Within PBEsol+SOC, ErKS2 (R-3m, #166) (remark: not the ground state) is found to have a highest spin moment of any atom of 2.606 μ_B and a maximum magnitude of the site-projected orbital moment of 3.164 μ_B.
Within MACE-MPA-0 (machine-learned potential), AlYO3 (P3m1, #156) is found to have an isotropic shear modulus μ (Hill approximation) of 43.48 GPa, a VRH Young's modulus of 111.0 GPa, an elastic stiffness c11 of 259.8 GPa, an elastic stiffness c12 of 105.3 GPa, an elastic stiffness c13 of 29.02 GPa and an elastic stiffness c33 of 73.82 GPa.
CsKLi2S2 (P4mm) was studied in MACE-MPA-0 (machine-learned potential) (remark: without LO-TO splitting), where its highest-frequency Γ mode without LO–TO splitting equals 368 cm-1.
Within LAK, TiHfSi2 (Pmn21, #31) is found to have an average DOS within approximately ±0.2 eV of the Fermi level of 0.236 states/eV per atom.
Sn2AgCa3 (P4/mmm, #123) was studied in DFT (PBEsol), where its volume per atom equals 26.1 Å³ per atom.
Within DFT (PBEsol), ReLiO4 (I-4, #82) is found to have a total (electronic + ionic) dielectric constant of 2.8.
Sn3TeS3Se2 (Cm, #8) was studied in r2SCAN+D3(BJ), where its volume per atom equals 25.8 Å³ per atom.
LaPd4Zn (F-43m) was studied in PET-OMAD-S (machine-learned potential) (remark: without LO-TO splitting), where its highest-frequency Γ mode without LO–TO splitting equals 281 cm-1.
Within HSE06 hybrid DFT, Ag4CdCaS4 (C2/m, #12) is found to have a theoretical band gap E_g of 0.93 eV.
GaIn3P3Sb (Pmm2, #25) was studied in DFT (PBEsol), where its lowest optical-branch frequency at the BZ center (negative for an imaginary mode) equals 40.62 cm-1.
Zn3Mg2O5 (Imm2, #44) was studied in r2SCAN+rVV10, where its hole eff. mass (directional harmonic avg.) equals 1.232 m0.
BaSrAgBi (F-43m) (+4.5% biaxial strain in the (111) plane, other dimensions held) was studied in DFT (PBEsol), where its E(ε) − E(0) equals 28.94 meV atom⁻¹ and its average in-plane stress (σ_xx + σ_yy)/2 (tensile > 0) equals 2.776 GPa.
Within LAK, InCuBr4 (I-4, #82) is found to have a theoretical band gap E_g of 1.56 eV.
NaC (Immm, #71) was studied in WC, where its volume per atom equals 17.6 Å³ per atom. Experiment gives NaC (Immm) a volume of 18.05 Å³/atom (diffraction).
Within MS1, Al4GaInN4P2 (Cm, #8) (remark: doubtful: it includes the strain energy of another functional's geometry) is found to have an energy relative to the composition-weighted average of InAl2N2P and GaAl2N2P in their P3m1 forms of -1.323 meV atom⁻¹.
Within BLYP, MnNiF6 (R-3) is found to have a highest spin moment of any atom of 2.677 μ_B.
Within PET-OMat-S (machine-learned potential), RbCs3Te2 (P-4m2, #115) ((001) biaxial strain, ε = -0.75%) is found to have an E(ε) − E(0) of 0.392 meV atom⁻¹ and an average in-plane stress (σ_xx + σ_yy)/2 (tensile > 0) of -0.140 GPa.
Cd2MgS3 (Immm, #71) ([010], [001] shear strain component = +1.5%) was studied in r2SCAN meta-GGA, where its theoretical band gap E_g equals 1.16 eV.
TiRhAs (P-62m) was studied in DFT (PBEsol), where its theoretical band gap E_g equals 0.00 eV.
Mg2K2PSb (P4mm, #99) was studied in PET-OMat-S (machine-learned potential), where its incompressibility equals 24 GPa.
Within DFT (PBEsol), CdPb3Se2Te2 (R3m, #160) is found to have a volume per atom of 37.6 Å³ per atom.
Within DFT (PBEsol), Sr3TaN3 (Cmcm) (on the lattice of Ca3TaN3) (remark: without LO-TO splitting) is found to have a highest-frequency Γ mode without LO–TO splitting of 836 cm-1.
Within DFT (PBEsol), RuTi2Ta2 (I4/mmm, #139) is found to have a lowest optical-branch frequency at the BZ center (negative for an imaginary mode) of 96.73 cm-1.
NiBa2SbO6 (Fm-3m, #225) was studied in HSE06 hybrid DFT, where its E_f equals -1.85 eV/atom.